{"formula": "rhombohedral BiSbTe3", "sg": "R3m", "xc": "DFT-HSE06", "theoretical Eg [eV]": 0.34}
{"formula": "monoclinic TaVO5", "sg": "Pm", "xc": "DFT-HSE06", "theoretical Eg [eV]": 2.16}
{"formula": "orthorhombic InS", "case": "-2.25% (001) biaxial strain, out-of-plane dimension fixed", "xc": "DFT-PBEsol", "theoretical Eg [eV]": 0.74, "measured": "unstrained InS (Pnnm): band gap = 1.9 eV (single crystal, 300 K, optical measurements)"}
{"formula": "rhombohedral TiRuO3", "sg": "R3c", "case": "under biaxial strain of -1% in the (0001) plane", "xc": "DFT-PBEsol", "theoretical Eg [eV]": 0.25}
{"formula": "trigonal Sc2Ge2Te5", "sg": "P-3m1", "case": "under biaxial strain of +0.8% in the (0001) plane", "xc": "rev-vdW-DF2", "theoretical Eg [eV]": 0.70}
{"formula": "tetragonal Cd2SiO4", "sg": "I4/mmm", "case": "lattice fixed to that of Ca2SiO4", "xc": "DFT-PBE", "remark": "doubtful", "theoretical Eg [eV]": 0.67}
{"formula": "tetragonal Cs3BrI2", "sg": "P4/mmm", "xc": "DFT-r2SCAN", "theoretical Eg [eV]": 4.56}
{"formula": "Zr3Cl4F2", "case": "freestanding sheet, +1.5% in-plane uniaxial strain perpendicular to the shortest lattice vector", "xc": "HSE06@PBE", "theoretical Eg [eV]": 1.68}
{"formula": "alpha-LiFeO2-type LiInO2", "case": "-2% uniaxial deformation along [001]", "xc": "DFT-PBE", "theoretical Eg [eV]": 1.79, "measured": "unstrained LiInO2 (tetragonal, I41/amd): band gap = 4.0 eV (powder, UV-vis diffuse reflectance)"}
{"formula": "tetragonal Cs2HgF4", "sg": "I4/mmm", "case": "under biaxial strain of -3% in the (001) plane", "xc": "B3LYP", "theoretical Eg [eV]": 3.63}
{"formula": "rhombohedral MgLu4Pd2Zn", "sg": "R-3m", "case": "under biaxial strain of -1.2% in the (0001) plane", "xc": "DFT-PBE", "theoretical Eg [eV]": 0.00}
{"formula": "trigonal NbS2", "sg": "P-3m1", "xc": "DFT-r2SCAN", "theoretical Eg [eV]": 0.00, "measured": "NbS2 (phase not stated): band gap = 0 eV (a metal, no gap)"}
{"formula": "monoclinic VPO5", "sg": "C2/m", "case": "[010]–[100] shear strain: +3%", "xc": "DFT-HSE06", "theoretical Eg [eV]": 3.28}
{"formula": "monoclinic Mg4CdZnO6", "sg": "P2/m", "case": "P = 16 GPa", "xc": "DFT-r2SCAN", "theoretical Eg [eV]": 3.65}
{"formula": "anti-Th3P4-type La4Sb3", "case": "-2.4% uniaxial deformation along [111]", "xc": "PW91", "theoretical Eg [eV]": 0.00, "measured": "unstrained La4Sb3 (anti-Th3P4 type, I-43d): band gap = 0 eV (a metal, no gap)"}
{"formula": "orthorhombic Ti2N2O", "sg": "Cmc2_1", "xc": "r2SCANh", "theoretical Eg [eV]": 3.10}
{"formula": "tetragonal LiInV2O6", "sg": "P4/mmm", "xc": "DFT-PBEsol", "theoretical Eg [eV]": 0.00}
{"formula": "NbMoS4", "case": "sheet, -1% biaxial strain in its plane", "xc": "DFT (LDA)", "theoretical Eg [eV]": 0.00}
{"formula": "orthorhombic ScAlN2", "sg": "Pmmn", "xc": "HSE03", "theoretical Eg [eV]": 1.76}
{"formula": "monoclinic ZrW2VSi4", "sg": "Pm", "xc": "DFT-PBEsol", "theoretical Eg [eV]": 0.00}
{"formula": "W4S3Se5", "sg": "P3m1", "case": "-2% biaxial strain in the (0001) plane", "xc": "GFN1-xTB (tight binding)", "theoretical Eg [eV]": 1.27}
{"formula": "wurtzite AlAs", "sg": "P63mc", "xc": "PBEsol0", "theoretical Eg [eV]": 3.02, "measured": "AlAs (zinc blende, F-43m): band gap = 2.1 eV (photoresponse of surface barrier contact)"}
{"formula": "SnSi2O6", "sg": "C222", "xc": "RPBE", "theoretical Eg [eV]": 3.24}
{"formula": "rhombohedral InAl3O6", "sg": "R-3", "xc": "HSE06@PBE", "theoretical Eg [eV]": 5.23}
{"formula": "orthorhombic Ni3Ag3GaBi", "sg": "Pmm2", "case": "P = 5 GPa", "xc": "TPSS", "theoretical Eg [eV]": 0.00}
{"formula": "monoclinic MnZnS2", "sg": "Cm", "case": "under biaxial strain of +1% in the (001) plane", "xc": "DFT-HSE06", "theoretical Eg [eV]": 2.97}
{"formula": "SnAsSe", "case": "sheet, on the lattice of GeAsSe", "xc": "HSE06@PBE", "theoretical Eg [eV]": 2.17}
{"formula": "InGa3O6", "sg": "Cm", "case": "-3% uniaxial strain along [100]", "xc": "DFT-PBEsol", "theoretical Eg [eV]": 1.61, "measured": "(In0.25Ga0.75)2O3 (alloy): band gap = 4.55 eV (film)"}
{"formula": "scheelite HfGeO4", "case": "-1.5% uniaxial deformation along [100]", "xc": "DFT-PBE", "theoretical Eg [eV]": 4.08}
{"formula": "trigonal NiAgIn3", "sg": "P3m1", "case": "under biaxial strain of -0.5% in the (10-10) plane", "xc": "DFT (LDA)", "theoretical Eg [eV]": 0.00}
{"formula": "CdI2", "case": "sheet", "xc": "DFT-PBEsol", "theoretical Eg [eV]": 2.45}
{"formula": "MoTe2", "case": "sheet, +4.8% uniaxial strain along a shortest lattice vector", "xc": "DFT-PBE", "theoretical Eg [eV]": 0.86}